Benchmark for K3Ag3Ta2Se8 (C2/c)

### Volume
| source | value | notes |
|---|---|---|
| r2SCAN+rVV10 | 29.54 Å³/atom | calculated |
| experiment | 29.98 Å³/atom | diffraction |